1. CaAg2SiTe4 (I-42m, no. 121): r2SCAN and r2SCAN+rVV10 (remark: has imaginary modes) electronic permittivity 7.46, refractive index 2.73, birefringence 0.007, reflectance below the gap 0.215, electronic polarisability 42.1 Å³ per formula unit, highest polar longitudinal frequency 361 cm-1
2. 2H-CuFeO2 (P6_3/mmc, no. 194), at 300 kelvin: r2SCAN+U lattice thermal conductivity 23 W/(m K), isotopically pure lattice thermal conductivity 23 W/(m K), lattice thermal conductivity in 100 nm grains 11 W/(m K), lattice thermal diffusivity 7.9 mm²/s, isochoric heat capacity 2.87 MJ/(m³ K), heat capacity weighted anharmonic linewidth percent of frequency 1.8 [expt.: CuFeO2 (R-3m): thermal conductivity 8.6 W/(m K) (301 K)]